First-principles data

ZnPb2S3 (space group No. 71) / DFT-PBEsol / volume per atom 22.4 Å3/atom
TaAu (space group No. 123), 3 + 3 superlattice / SCAN / calculated energy band gap 0.00 eV
Ga3AlPBi3 (space group Pmm2) / BEEF-vdW / formation enthalpy -0.05 eV atom⁻¹
MgScAgNi (space group No. 216), on the lattice of MgScPdNi / SOGGA (remark: without LO-TO splitting) / highest optical phonon frequency at Γ 301 cm⁻¹
Mg4Pd6SbAs (space group C2/m) / SevenNet-l3i5 (machine-learned potential) / B_0 87 GPa
HfMnAu4 (space group P4/mmm), at 8 GPa / MS-B86bl / volume per atom 16.6 Å3/atom
CaIn2Te4 (space group No. 82) / DFT-PBEsol / reciprocal of the direction-averaged inverse hole effective mass 1.017 m₀ / shear modulus (VRH average) 6.05 GPa / E_VRH 16.23 GPa / second-order elastic constant C11 52.07 GPa / second-order elastic constant C12 16.67 GPa
ZrAgIn (space group No. 194) / SevenNet-l3i5 (machine-learned potential) / shear modulus (VRH average) 28.62 GPa / E_VRH 78.62 GPa / Poisson's ratio ν_H in the Hill approximation 0.374 / polycrystalline longitudinal sound velocity 4.114 km/s / transverse sound velocity v_t of the polycrystalline aggregate 1.848 km/s / elastic Debye temperature θ_D 225.9 K
GeSnS3Te (space group No. 156), -1% biaxial strain in the (0001) plane / r2SCAN+D3(BJ) (remark: doubtful: two programs disagree under rVV10) / ε_zz (z normal to the (0001) plane) 0.772 %
inverse Heusler Fe2CoGe / DFT-PBEsol / formation enthalpy -0.20 eV atom⁻¹
Ta3WMo2 (space group P4/mmm) / MACE-MPA-0 (machine-learned potential) / second-order elastic constant C44 56.76 GPa / Poisson's ratio ν_H in the Hill approximation 0.366 / polycrystalline longitudinal sound velocity 5.106 km/s / transverse sound velocity v_t of the polycrystalline aggregate 2.350 km/s / elastic Debye temperature θ_D 306.9 K
LiLa2NbO6 (space group P21/c), +1% biaxial strain in the (001) plane / r2SCAN+D3(BJ) (remark: without LO-TO splitting) / highest optical phonon frequency at Γ 719 cm⁻¹
VSSe (space group No. 186) / HSE06+D3(BJ) / calculated energy band gap 0.00 eV
Cs4GaBr5 (space group I4) / DFT-r2SCAN / calculated minimum direct band gap 4.111 eV
Hg2Zn4SeTe5 (space group No. 156) / HSEsol / calculated energy band gap 0.40 eV
MnAu5 (space group No. 189), at 9 GPa / DFT (LDA) / total magnetic moment per atom 0.69 μB per atom
TaSnSi2CGe3 (space group No. 8) / DFT-HSE06 (remark: without LO-TO splitting) / highest optical phonon frequency at Γ 801 cm⁻¹
Pt2Cu3 (space group No. 166), +2.4% biaxial strain in the (0001) plane / LDA (VWN) / mean density of states in a window of roughly ±0.2 eV centred on E_F 0.408 states/eV per atom
alpha-MgCl2 (space group No. 166), +5.4% shear strain between [1-100] and [11-20] / DFT (LDA) / calculated energy band gap 5.20 eV [experimental value: unstrained MgCl2 (R-3m): band gap 7.5 eV (estimated from Cl K X-ray emission and absorption spectra)]
CaCdAsH (space group No. 186), +1.5% uniaxial strain along [11-20], other dimensions held / B1WC / calculated energy band gap 1.90 eV
ZrAgCu (space group No. 107) / SevenNet-l3i5 (machine-learned potential) (remark: without LO-TO splitting) / highest optical phonon frequency at Γ 193 cm⁻¹
RhPtNi2Cu4 (space group No. 42) / DFT (LDA) / calculated energy band gap 0.00 eV
chalcopyrite BeGeN2, +0.8% biaxial strain in the (100) plane / DFT-HSE06 / calculated minimum direct band gap 4.522 eV [experimental value: unstrained BeGeN2 (Pmc21): band gap 4.9 eV (powder, diffuse reflectance)]
ordered InSb0.5P0.5 (space group No. 115) / PET-MAD-S 1.6+D3(BJ) (machine-learned potential) / formation enthalpy -0.23 eV atom⁻¹
Na2InAlSe2S2 (space group No. 5) / PET-OMAD-S (machine-learned potential) / transverse sound velocity v_t of the polycrystalline aggregate 1.567 km/s / elastic Debye temperature θ_D 177.7 K
MnCo (space group Pm-3m), +3.6% biaxial strain in the (110) plane / optB88-vdW / volume per atom 12.0 Å3/atom
GaBNAs (space group No. 187), +1% biaxial strain in the (0001) plane / GW (G₀W₀@r2SCAN) / calculated energy band gap 0.41 eV
Tl2HgSiSe4 (space group I-42m), +2.4% shear strain between [110] and [001] / AM05 / calculated minimum direct band gap 0.793 eV
LiSiNO (space group No. 160) / DFT-r2SCAN / effective mass of electrons 0.47 m₀
rutile-type ZrO2 (space group P42/mnm), +3% biaxial strain in the (001) plane / MS-PBEl / E_strain 21.80 meV/atom / mean biaxial stress (tension positive) 8.783 GPa
BeZn2SeTe2 (space group No. 186) / PBE0 / volume per atom 24.8 Å3/atom
Ta2Sn2S7Se (space group No. 156), +0.75% uniaxial strain along [11-20] / DFT (LDA) / calculated energy band gap 0.00 eV